[GGA-PBE] GaAl3N4 in P-43m, at 4 GPa: calculated Eg (direct) = 3.454 eV; vs expt.: Al0.75Ga0.25N (alloy, wurtzite, P63mc): band gap 5.25 eV (film, 300 K, deep-UV photoluminescence)
[PBE+D3(BJ)] PbSi4C5 in I-4: calculated Eg (direct) = 2.422 eV
[HSE06@PBE] Hf3ZrO8 in P-42m, -3% uniaxial strain along [001], other dimensions held: calculated Eg (direct) = 6.241 eV
[GGA-PBE] ordered Hf0.5Ti0.5O2 in Pmmm, orthorhombic, -1.5% uniaxial strain parallel to [010]: calculated Eg (direct) = 1.872 eV
[GGA-PBEsol] ordered Cd0.25Zn0.75Se in P-43m, cubic, (001)-plane biaxial strain: +1.6%, cell clamped out of plane: calculated Eg (direct) = 0.833 eV; vs expt.: Cd0.25Zn0.75Se (alloy, F-43m): band gap 2.46 eV (film, 15 K, photoluminescence)
[PBE0@PBE] Al8Te2Se3S3 in Cm, monoclinic, (100)-plane biaxial strain: -2.25%, cell clamped out of plane: calculated Eg (direct) = 2.234 eV
[rev-vdW-DF2] SnCdO2 in P4mm, tetragonal, lattice fixed to that of SnZnO2: calculated Eg (direct) = 0.970 eV
[HSEsol] Cu2HgSnS4 in I-4: calculated Eg (direct) = 0.467 eV; vs expt.: Cu2HgSnS4 (I-42m): optical gap 0.9 eV (at an unstated temperature)
[HSE] AlB2N2Sb in Cm: calculated Eg (direct) = 1.836 eV
[vdW-DF-C09] AuAg2Cl3 in Cmcm, orthorhombic: calculated Eg (direct) = 0.360 eV
[PBE+D3] ordered Al0.5Ga1.5O3 in R3, rhombohedral, (0001)-plane biaxial strain: +2%, cell clamped out of plane: calculated Eg (direct) = 2.765 eV; vs expt.: Al0.5Ga1.5O3 (alloy, monoclinic beta, C2/m): band gap 5.15 eV (film, XPS energy loss onset)
[SCAN] PbTiO3 in Pm-3m, cubic, at 20 GPa: calculated Eg (direct) = 1.908 eV
[PBE0@PBE] BaSb2O6 in P-31m, trigonal, +1.6% equibiaxial strain in (0001): calculated Eg (direct) = 5.130 eV
[HSE06@PBE] ordered MoS0.75Se1.25 in P3m1, trigonal, ordered, space group P3m1, 30% unlike pairs: calculated Eg (direct) = 1.756 eV
[HSEsol] ScAlO3 in R32: calculated Eg (direct) = 6.304 eV
[PBE0@PBE] MgCdZn2O4 in Amm2, orthorhombic: calculated Eg (direct) = 3.046 eV
[GFN1-xTB (tight binding)] 4H-SiC in P63mc, hexagonal, initial structure: P63mc: calculated Eg (direct) = 3.118 eV; vs expt.: SiC (cubic, F-43m): smallest direct gap 6.0 eV (300 K)
[WC] Au2ZnSiS4 in I-42m, tetragonal: calculated Eg (direct) = 0.461 eV
[HSE06@PBE] BaHg2Si2Se7 in Pc, monoclinic, +2% equibiaxial strain in (001): calculated Eg (direct) = 1.897 eV
[PBE0@PBE] GaAl2P3 in I-4m2, tetragonal: calculated Eg (direct) = 3.221 eV
[PW91] monoclinic Ba2BiSbO6: calculated Eg (direct) = 2.848 eV
[PBEsol0] cubic CsSnI3: calculated Eg (direct) = 1.322 eV
[r²SCANh] ordered Ga0.2Al0.8As in R3m, rhombohedral: calculated Eg (direct) = 2.247 eV
[r²SCAN] Rb2AgYCl6 in Fm-3m, cubic, lattice fixed to that of Rb2AgSbCl6: calculated Eg (direct) = 4.558 eV
[PBE0@PBE] GaTeCl, atomically thin sheet: calculated Eg (direct) = 3.850 eV
[HSE06@PBE] NaLiTa2O6 in R32, rhombohedral: calculated Eg (direct) = 4.925 eV
[LDA] Cs4ZnHgCl8 in Pm: calculated Eg (direct) = 2.951 eV
[revPBE+D3] SnGeO4 in P21/c: calculated Eg (direct) = 0.584 eV
[GGA-PBEsol] Zn3InScO6 in R3m, rhombohedral, lattice fixed to that of Zn3InGaO6: calculated Eg (direct) = 0.891 eV
[GGA-PBEsol] BaSrZr2O6 in P-6m2, hexagonal: calculated Eg (direct) = 2.785 eV
[revPBE] Cs4SnO4 in C2/c, monoclinic: calculated Eg (direct) = 2.599 eV
[HSE] ScGaO3 in C2/m, monoclinic: calculated Eg (direct) = 5.866 eV